Calculated properties

crystal & symmetry & case & experiment & theory & remark & result \\
\hline
monoclinic NbYO$_{4}$ & - & biaxial ε$_{∥}$ = -0.75%, (010) plane & - & r2SCAN & - & strain energy 1.735 meV/atom; average in-plane normal stress (+ tensile, − compressive) -2.670 GPa \\
orthorhombic Pd$_{2}$Co$_{2}$Si & Cmmm & - & - & PET-OMat-S (machine-learned potential) & without LO-TO splitting & maximum zone-center phonon frequency (no LO-TO splitting) 335 cm-1 \\
CoPd3Au2Sn8 & Pm & - & - & PET-OMat-S (machine-learned potential) & - & bulk elastic modulus 77 GPa \\
cubic Ta$_{2}$PbKO$_{6}$ & Fm$\bar{3}$m & +2% strain along the [110] axis, no transverse cell relaxation & - & SevenNet-0 (machine-learned potential) & - & strain energy 4.749 meV/atom; uniaxial stress (tension positive) 5.609 GPa \\
CuSnAs & R-3m & - & - & TM & - & calculated band gap 0.00 eV \\
Mg2CuFeO3Se & P4/nmm & - & - & PBEsol & - & ΔE$_{f}$ -1.36 eV atom⁻¹ \\
tetragonal Ni$_{2}$LaN$_{4}$ & I4$_{1}$/a & - & - & vdW-DF & - & calculated band gap 0.00 eV \\
trigonal WHf$_{2}$S$_{2}$Se$_{4}$ & P3m1 & +2.4% strain along the [1$\bar{1}$00] axis, no transverse cell relaxation & - & r²SCAN+rVV10 & - & strain energy 5.939 meV/atom; uniaxial stress (tension positive) 3.479 GPa \\
tetragonal Tl$_{2}$GeTe & I$\bar{4}$2d & - & - & PET-OMat-S (machine-learned potential) & - & lowest optical-branch frequency at the BZ center (negative for an imaginary mode) 24.80 cm-1 \\
orthorhombic Ni$_{3}$Mo & Pmmn & +2.4% (001) biaxial strain, out-of-plane dimension fixed & - & r2SCAN & - & average nearest-neighbour interatomic distance 2.528 Å; minimum first-shell distance around Mo 2.533 Å; d$_{max}$ from Mo to its first coordination shell 2.620 Å \\
tetragonal GaCuMg$_{4}$ & I422 & biaxial ε$_{∥}$ = +1.6%, (110) plane & - & HSE06 & - & near-Fermi-level density of states (DOS, window half-width ≈ 0.2 eV) 0.298 states/eV per atom \\
La2Ni2O5 & Pbam & - & - & r2SCAN & - & ΔE$_{f}$ -2.53 eV atom⁻¹ \\
trigonal ordered PtS$_{0.6}$Se$_{1.2}$Te$_{0.2}$ & P3m1 & biaxial ε$_{∥}$ = +1.5%, (0001) plane & - & r²SCAN+D3(BJ) & - & calculated band gap 0.00 eV \\
fluorite-type SnO$_{2}$ & Fm$\bar{3}$m & - & SnO2 (P42/mnm): volume 11.92 Å³/atom (diffraction) & PBEsol+D3(BJ) & - & volume per atom 10.7 Å^3/atom \\
H8As2ClF & F-43m & - & - & vdW-DF3-opt1 & - & ΔE$_{f}$ -0.21 eV atom⁻¹ \\
trigonal Al$_{4}$In$_{2}$P$_{5}$Sb & P3m1 & - & - & PET-MAD-S 1.6 (machine-learned potential) & - & modulus of rigidity (Hill average) 36.17 GPa; Young's modulus (Voigt–Reuss–Hill average) 92.41 GPa; stiffness matrix element C11 122.9 GPa; stiffness matrix element C12 45.59 GPa; stiffness matrix element C13 36.39 GPa; stiffness matrix element C33 139.9 GPa \\